{"compound": "ordered In1.5Al0.5O3", "space_group": "R3", "method": "DFT (PBE)", "volume per atom [A^3/atom]": 11.9}
{"compound": "TiPbSr2O6", "space_group": "P4mm", "method": "SevenNet-l3i5 (machine-learned potential)", "Voigt–Reuss–Hill shear modulus [GPa]": 29.35, "aggregate Young's modulus Y (VRH) [GPa]": 75.25, "elastic stiffness constant C11 [GPa]": 152.5, "elastic stiffness constant C12 [GPa]": 75.16, "elastic stiffness constant C13 [GPa]": 52.21, "elastic stiffness constant C33 [GPa]": 39.86}
{"compound": "ordered ZnS0.5Se0.5", "space_group": "P3m1", "system": "(0001) biaxial strain, ε = +3%", "method": "Stillinger-Weber (force field)", "elastic strain energy [meV/atom]": 15.70, "direction-averaged in-plane stress σip (positive for tension) [GPa]": 3.893}
{"compound": "diplatinum silicide", "space_group": "I4/mmm", "system": "(001) biaxial strain, ε = -1%", "method": "DFT (PBEsol)", "volume per atom [A^3/atom]": 15.2, "experiment": "unstrained Pt2Si (I4/mmm): volume 15.49 Å³/atom (diffraction)"}
{"compound": "paraelectric lithium tantalate", "system": "12 GPa", "method": "HSE06@PBE", "calculated energy gap [eV]": 5.30, "experiment": "LiTaO3 (R3c) at ambient pressure: band gap 4.7 eV"}
{"compound": "ordered Ge0.625Si0.375", "space_group": "P3m1", "system": "4 GPa", "method": "DFT (PBEsol)", "volume per atom [A^3/atom]": 21.0}
{"compound": "ordered WS1.5Se0.5", "space_group": "P-3m1", "method": "PBE+D3(BJ)", "E_f [eV/atom]": -0.84}
{"compound": "ZrTe2", "system": "sheet, +1% uniaxial strain along a shortest lattice vector", "method": "DFT-LDA", "average DOS within approximately ±0.2 eV of the Fermi level [states/eV per atom]": 0.304, "elastic strain energy [meV/atom]": 0.738, "in-plane uniaxial stress (+ tensile, − compressive) [N/m]": 0.429}
{"compound": "ZrHf2GeO8", "space_group": "R3m", "method": "DFT (PBEsol)", "volume per atom [A^3/atom]": 10.3}
{"compound": "La2ZnP2Te", "space_group": "P-6m2", "method": "optB88-vdW", "effective mass of electrons [m_e]": 0.58}
{"compound": "Mn2NAs", "space_group": "P-6m2", "method": "RPBE", "remark": "doubtful", "volume per atom [A^3/atom]": 11.3}
{"compound": "YAl4BN6", "space_group": "P3m1", "method": "DFT (PBEsol)", "hole effective mass (harmonic mean over directions) [m_e]": 0.736}
{"compound": "Cu3Ba2YO7", "space_group": "Pmmm", "method": "DFT (r2SCAN)", "lattice constant a [Å]": 3.811, "unit-cell edge length b [Å]": 3.873, "c-axis length [Å]": 11.64, "ρ_calc [g/cm³]": 6.441, "avg. NN distance rNN [Å]": 2.073, "minimum first-shell distance around O [Å]": 1.851, "experiment": "a = 3.82, b = 3.88, c = 11.662 Å (diffraction, on the paper's own axes), density 6.383 g/cm³ (X-ray density)"}
{"compound": "Hf3CN2", "space_group": "Cmcm", "method": "PET-OMat-S (machine-learned potential)", "vt (polycrystal) [km s⁻¹]": 3.487, "Debye temperature from elastic constants [K]": 503.0}
{"compound": "ordered Ba0.5Sr0.5Au5", "space_group": "P6/mmm", "method": "PET-OMAD-S (machine-learned potential)", "E_f [eV/atom]": -0.42}
{"compound": "Sc2BiTiO6", "space_group": "R3", "method": "PET-OMat-S (machine-learned potential)", "volume per atom [A^3/atom]": 12.7}
{"compound": "ordered W0.5Mo0.5O2", "space_group": "P-6m2", "system": "(0001) biaxial strain, ε = -3%", "method": "PBE+D3(BJ)", "hole effective mass (harmonic mean over directions) [m_e]": 0.555, "direction-averaged in-plane stress σip (positive for tension) [GPa]": -22.81}
{"compound": "ordered Sn0.25Ge0.75", "space_group": "P3m1", "system": "[0001] axis strained uniaxially by +2.4%", "method": "DFT-LDA", "volume per atom [A^3/atom]": 25.7}
{"compound": "TiZr2O6", "space_group": "P-3m1", "system": "6 GPa", "method": "rigid-ion Morse (force field)", "volume per atom [A^3/atom]": 10.5}
{"compound": "tin dioxide", "space_group": "P6222", "method": "DFT (r2SCAN)", "volume per atom [A^3/atom]": 22.7, "experiment": "SnO2 (P42/mnm): volume 11.92 Å³/atom (diffraction)"}
{"compound": "ordered In0.5Al0.5N", "space_group": "Pna21", "method": "PET-OMat-S (machine-learned potential)", "energy difference ΔE with respect to the P3m1 phase [meV/atom]": -106.6}
{"compound": "Ni3Pd3FeMn", "space_group": "P-4m2", "system": "(001) biaxial strain, ε = -1%", "method": "DFT (PBEsol)", "(001) out-of-plane strain [%]": 1.135}
{"compound": "CuCdSb", "space_group": "F-43m", "method": "DFT (PBE)", "incompressibility [GPa]": 68}
{"compound": "NbLiF3", "space_group": "P63/mmc", "method": "PET-OMat-S (machine-learned potential)", "incompressibility [GPa]": 44}
{"compound": "ordered W0.25Mo0.75S2", "space_group": "P-6m2", "method": "HSE06@PBE", "calculated minimum direct band gap [eV]": 2.092}
{"compound": "GaAl3O6", "space_group": "R3", "system": "+1.6% biaxial strain in the (0001) plane", "method": "DFT (PBE)", "volume per atom [A^3/atom]": 9.3}
{"compound": "1T-titanium diselenide", "space_group": "P-3m1", "system": "(0001) biaxial strain, ε = -0.5%", "method": "vdW-DF-cx", "frequency of the lowest Γ-point optical mode (negative values denote imaginary frequencies) [cm^-1]": 139.2}
{"compound": "ordered InP0.875As0.125", "space_group": "Cm", "method": "rSCAN", "hole effective mass (harmonic mean over directions) [m_e]": 0.172}
{"compound": "Mg3As2O8", "space_group": "P21/c", "system": "in the Mg3P2O8 lattice", "method": "PBE0", "calculated energy gap [eV]": 6.50}
{"compound": "Ta4Nb3C7", "space_group": "R3m", "method": "DFT (PBEsol)", "E_f [eV/atom]": -0.66}
{"compound": "manganese diboride", "space_group": "P6/mmm", "system": "(11-20) biaxial strain, ε = -3.6%", "method": "DFT (PBE)", "remark": "not the ground state", "calculated energy gap [eV]": 0.00, "experiment": "unstrained MnB2 (P6/mmm): band gap 0 eV (a metal, no gap)"}
{"compound": "stishovite (silica)", "space_group": "P42/mnm", "system": "[001]–[110] shear strain: +6.75%", "method": "HSE06@PBE", "calculated minimum direct band gap [eV]": 7.624, "experiment": "unstrained SiO2 (P42/mnm): optical gap 8.75 eV (single crystal, 290 K, optical absorption threshold)"}